We ran GGA-PBE on Ca2V2O5 (Pbam) (+1.2% uniaxial strain parallel to [100]) (remark: not the ground state) and found that its density of states within about 0.4 eV of the Fermi level is 0.519 states/eV per atom, its spin polarisation near the Fermi level is 61.07 %, its largest spin moment on one atom is 1.564 μB, its energy relative to the unstrained cell is 0.562 meV/atom and its uniaxial stress, positive in tension is 1.311 GPa.

In experiments on unstrained Gd2O3 (Ia-3), the band gap is 5.2 eV. We ran PBE0 on Gd2O3 (P-3m1) (lattice parameters set to La2O3 values) and found that its theoretical band gap is 5.38 eV.

In the lab, Pt (Fm-3m) shows a shear modulus of 60.9 GPa (annealed), a Young's modulus of 170 GPa (polycrystal, wire), a C11 of 347 GPa (fcc), a C12 of 250.7 GPa (fcc, 298 K) and a C44 of 77 GPa (extrapolated to 0 K). We ran MACE-MPA-0 (machine-learned potential) on Pt and found that its shear modulus (Hill average) is 49.09 GPa, its Young's modulus (Hill average) is 138.2 GPa, its elastic constant C11 is 292.8 GPa, its elastic constant C12 is 228.8 GPa and its elastic constant C44 is 65.46 GPa.

We ran WC on Cd4SSeTe2 (P3m1) (+1.5% equibiaxial strain in (0001)) and found that its volume is 30.6 Å³/atom.

When Al2PAs (R3m) is calculated with AM05, the hole mass (harmonic mean over directions) is 0.276 m_e.

When GeSi11 (Cm) (-2.4% (001) biaxial strain, out-of-plane dimension fixed) is calculated with MACE-MPA-0 (machine-learned potential), the energy relative to the unstrained cell is 15.56 meV/atom and the mean in-plane stress, positive in tension is -5.200 GPa.

When Ru3Nb3CN5 (P4mm) is calculated with GGA-PBEsol, the net magnetic moment is 0.00 μB/atom.

Experimentally, HfGeO4 (I41/a) has a bulk modulus of 242 GPa (high-pressure angle-dispersive powder X-ray diffraction). We ran MACE-MPA-0 (machine-learned potential) on HfGeO4 (Cmmm) and found that its bulk modulus is 195 GPa.

When RhCu2Al6 (C2/m) is calculated with r²SCAN, the lattice constant a is 8.086 Å, the lattice constant b is 5.928 Å, the lattice constant c is 6.560 Å, the density is 4.455 g/cm³, the mean distance to the nearest neighbour is 2.491 Å and the β of the conventional cell is 111.7 °.

We ran SevenNet-0+D3(BJ) (machine-learned potential) on InGa3Te2Se2 (P3m1) (-1.6% equibiaxial strain in (0001)) (remark: without LO-TO splitting) and found that its highest zone-center phonon frequency is 270 cm-1.

When TeMoO6 (I4/m) is calculated with r²SCAN, the theoretical band gap is 1.38 eV.

When TiYAl2O6 (P-3m1) is calculated with GGA-PBE, the spin polarisation near the Fermi level is 100 % and the largest spin moment on one atom is 0.867 μB.